Zr₂Pt₂S₂Te₅Se (Cm)
functional: r2SCAN+D3(BJ)
density: 7.519 g/cm³
mean nearest-neighbour (NN) spacing: 2.587 Å
lattice parameter a: 12.32 Å
cell length b: 7.586 Å
lattice parameter c: 8.854 Å
conventional unit-cell parameter β: 133.7 deg

titanium diselenide (TiSe₂) (Pnma)
functional: PBEsol
density: 6.427 g/cm³
mean nearest-neighbour (NN) spacing: 2.635 Å
lattice parameter a: 7.069 Å
cell length b: 3.574 Å
lattice parameter c: 8.418 Å
average distance from the Ti site to its 9 nearest neighbors: 2.758 Å
expt.: TiSe2 (hexagonal, P-3m1): density 5.26 g/cm³

strontium peroxide (SrO₂) (Pna2₁)
functional: HSE06
density: 4.456 g/cm³
mean nearest-neighbour (NN) spacing: 1.826 Å
lattice parameter a: 7.485 Å
cell length b: 3.803 Å
lattice parameter c: 6.265 Å
average distance from the Sr site to its 8 nearest neighbors: 2.563 Å
expt.: SrO2 (tetragonal, I4/mmm): density 4.7 g/cm³

Y2ErAuZn2 (P-3m1)
functional: PBEsol
density: 8.500 g/cm³
mean nearest-neighbour (NN) spacing: 2.992 Å
lattice parameter a: 4.981 Å
lattice parameter c: 6.117 Å
average distance from the Er site to its 8 nearest neighbors: 3.034 Å

Ag₄Au₂TaNbS₈ (P4̄m2)
functional: r2SCAN
density: 5.162 g/cm³
mean nearest-neighbour (NN) spacing: 2.412 Å
lattice parameter a: 8.613 Å
lattice parameter c: 5.880 Å
mean bond length at the Ag site for 4-fold coordination: 2.546 Å
mean bond length at the Au site for 4-fold coordination: 2.502 Å

InAl₃N₄ (R3m)
functional: r2SCAN
density: 4.490 g/cm³
mean nearest-neighbour (NN) spacing: 1.908 Å
lattice parameter a: 3.191 Å
lattice parameter c: 31.68 Å
average distance from the N site to its 4 nearest neighbors: 1.967 Å

Sc₂HfMn (P4/mmm)
functional: PBEsol
density: 7.088 g/cm³
mean nearest-neighbour (NN) spacing: 2.822 Å
lattice parameter a: 3.143 Å
lattice parameter c: 7.666 Å
average distance from the Mn site to its 12 nearest neighbors: 2.857 Å

Hf2Ta3WC6 (P-3m1)
functional: r2SCAN
density: 14.05 g/cm³
mean nearest-neighbour (NN) spacing: 2.236 Å
lattice parameter a: 3.184 Å
lattice parameter c: 15.56 Å
average distance from the W site to its 6 nearest neighbors: 2.208 Å

Hf3ZrO8 (Pm)
functional: r2SCAN
density: 10.49 g/cm³
mean nearest-neighbour (NN) spacing: 2.139 Å
lattice parameter a: 5.550 Å
cell length b: 3.325 Å
lattice parameter c: 6.476 Å
conventional unit-cell parameter β: 90.11 deg

TiIn (P4/mmm)
functional: r2SCAN
density: 7.134 g/cm³
mean nearest-neighbour (NN) spacing: 2.979 Å
lattice parameter a: 2.979 Å
lattice parameter c: 4.267 Å
average distance from the In site to its 12 nearest neighbors: 2.992 Å

Ni₂Al (Fd3̄m)
functional: r2SCAN
density: 6.769 g/cm³
mean nearest-neighbour (NN) spacing: 2.456 Å
lattice parameter a: 6.568 Å
average distance from the Al site to its 16 nearest neighbors: 2.753 Å

Ta₄VN₅ (P6̄m2)
functional: r2SCAN
density: 13.53 g/cm³
mean nearest-neighbour (NN) spacing: 2.187 Å
lattice parameter a: 2.907 Å
lattice parameter c: 14.17 Å
average distance from the V site to its 6 nearest neighbors: 2.128 Å

TaMo4N5 (Amm2)
functional: r2SCAN
density: 10.31 g/cm³
mean nearest-neighbour (NN) spacing: 2.177 Å
lattice parameter a: 2.852 Å
cell length b: 14.38 Å
lattice parameter c: 4.982 Å
average distance from the Mo site to its 6 nearest neighbors: 2.191 Å

ZnIr2Te4 (Fd-3m)
functional: r2SCAN
density: 8.958 g/cm³
mean nearest-neighbour (NN) spacing: 2.671 Å
lattice parameter a: 11.25 Å
average distance from the Te site to its 4 nearest neighbors: 2.676 Å

La₆In₂NO (Fm3̄m)
functional: PBEsol
density: 7.105 g/cm³
mean nearest-neighbour (NN) spacing: 2.715 Å
lattice parameter a: 10.07 Å
average distance from the In site to its 12 nearest neighbors: 3.561 Å

BaBiO₂Cl (Cmcm)
functional: r2SCAN
density: 6.220 g/cm³
mean nearest-neighbour (NN) spacing: 2.508 Å
lattice parameter a: 5.919 Å
cell length b: 13.07 Å
lattice parameter c: 5.712 Å
average distance from the Ba site to its 4 nearest neighbors: 2.660 Å
expt.: a = 5.88, b = 12.945, c = 5.677 Å (single crystal, single-crystal X-ray diffraction, on the paper's own axes)

In₂Al₃As₂Sb₃ (R3m)
functional: r2SCAN
density: 4.728 g/cm³
mean nearest-neighbour (NN) spacing: 2.610 Å
lattice parameter a: 4.341 Å
average distance from the Al site to its 4 nearest neighbors: 2.632 Å

GaIn₃Sb₃As (Pmm2)
functional: r2SCAN
density: 5.570 g/cm³
mean nearest-neighbour (NN) spacing: 2.678 Å
lattice parameter a: 4.474 Å
cell length b: 9.017 Å
lattice parameter c: 6.314 Å
average distance from the In site to its 4 nearest neighbors: 2.792 Å

BaPt₄Cd (F4̄3m)
functional: r2SCAN
density: 14.56 g/cm³
mean nearest-neighbour (NN) spacing: 2.894 Å
lattice parameter a: 7.774 Å
average distance from the Cd site to its 16 nearest neighbors: 3.257 Å

Mo₂IrNiCu₂Al₂ (P4̄m2)
functional: r2SCAN
density: 9.625 g/cm³
mean nearest-neighbour (NN) spacing: 2.583 Å
lattice parameter a: 4.057 Å
lattice parameter c: 6.540 Å
average distance from the Mo site to its 14 nearest neighbors: 2.776 Å

YNi₂GeAs (I4mm)
functional: r2SCAN
density: 7.419 g/cm³
mean nearest-neighbour (NN) spacing: 2.486 Å
lattice parameter a: 4.015 Å
lattice parameter c: 9.825 Å
average distance from the As site to its 5 nearest neighbors: 2.380 Å

Hf₂ZrWN₄ (Pmm2)
functional: r2SCAN
density: 12.70 g/cm³
mean nearest-neighbour (NN) spacing: 2.223 Å
lattice parameter a: 3.054 Å
cell length b: 5.560 Å
lattice parameter c: 5.299 Å
average distance from the W site to its 6 nearest neighbors: 2.202 Å

KBa₂ReO₆ (Fm3̄m)
functional: HSE06
density: 6.134 g/cm³
mean nearest-neighbour (NN) spacing: 2.168 Å
lattice parameter a: 8.642 Å
average distance from the K site to its 6 nearest neighbors: 2.451 Å

Cd₂I₃Cl₃ (C2)
functional: PBEsol
density: 3.514 g/cm³
mean nearest-neighbour (NN) spacing: 2.571 Å
lattice parameter a: 12.60 Å
cell length b: 6.482 Å
lattice parameter c: 10.17 Å
conventional unit-cell parameter β: 125.9 deg

Ba2MgSb2 (Cmc21)
functional: r2SCAN
density: 4.645 g/cm³
mean nearest-neighbour (NN) spacing: 3.134 Å
lattice parameter a: 4.918 Å
cell length b: 18.43 Å
lattice parameter c: 8.561 Å
d_avg (Sb site to first-shell neighbours): 3.330 Å

HfTa3Pd2Sb6 (Fmm2)
functional: r2SCAN
density: 11.09 g/cm³
mean nearest-neighbour (NN) spacing: 2.838 Å
lattice parameter a: 7.653 Å
cell length b: 7.779 Å
lattice parameter c: 16.75 Å
mean bond length at the Ta site for 9-fold coordination: 2.913 Å

Pd₆Ge₂Si (P6̄2m)
functional: PBEsol
density: 10.39 g/cm³
mean nearest-neighbour (NN) spacing: 2.487 Å
lattice parameter a: 6.587 Å
lattice parameter c: 3.451 Å
d_avg (Pd site to first-shell neighbours): 2.771 Å

La2AlGe (Amm2)
functional: r2SCAN
density: 5.577 g/cm³
mean nearest-neighbour (NN) spacing: 2.930 Å
lattice parameter a: 4.175 Å
cell length b: 4.630 Å
lattice parameter c: 11.63 Å
average distance from the Ge site to its 2 nearest neighbors: 2.629 Å

MgCd2WN4 (I-42m)
functional: r2SCAN
density: 6.984 g/cm³
mean nearest-neighbour (NN) spacing: 2.002 Å
lattice parameter a: 4.835 Å
lattice parameter c: 9.946 Å
average distance from the Cd site to its 4 nearest neighbors: 2.249 Å

Zr₃NbPd₈ (C2/m)
functional: PBEsol
density: 10.25 g/cm³
mean nearest-neighbour (NN) spacing: 2.754 Å
cell length b: 8.541 Å
lattice parameter c: 4.802 Å
conventional unit-cell parameter β: 116.3 deg
average distance from the Zr site to its 12 nearest neighbors: 2.904 Å

CaSn₂ (P3̄m1)
functional: PBEsol
density: 5.232 g/cm³
mean nearest-neighbour (NN) spacing: 2.993 Å
lattice parameter a: 4.473 Å
lattice parameter c: 5.084 Å
average distance from the Ca site to its 6 nearest neighbors: 3.204 Å

La₂TeS (P6₃/mmc)
functional: r2SCAN
density: 6.087 g/cm³
mean nearest-neighbour (NN) spacing: 3.022 Å
lattice parameter a: 4.303 Å
lattice parameter c: 14.88 Å
average distance from the La site to its 3 nearest neighbors: 2.931 Å